How well do first-principles methods describe KCuO2 (Cmcm)?

Volume
- calculated, PET-MAD-S 1.6 (machine-learned potential): 17.43 Å³/atom
- calculated, r²SCANh: 17.08 Å³/atom
- calculated, r²SCAN+rVV10: 16.76 Å³/atom
- calculated, HSE06 hybrid DFT: 17.57 Å³/atom
- calculated, PET-MAD-S 1.6+D3(BJ) (machine-learned potential): 16.98 Å³/atom
- calculated, DFT (PBEsol): 17.28 Å³/atom
- calculated, r²SCAN+U: 17.26 Å³/atom
- calculated, PBEsol+D3(BJ): 16.21 Å³/atom
- calculated, r2SCAN meta-GGA: 17.27 Å³/atom
- calculated, r²SCAN+D3(BJ)-ATM: 16.86 Å³/atom
- calculated, PET-OMAD-S (machine-learned potential): 17.24 Å³/atom
- calculated, DFT (PBE): 18.34 Å³/atom
- experiment: 17.39 Å³/atom (diffraction)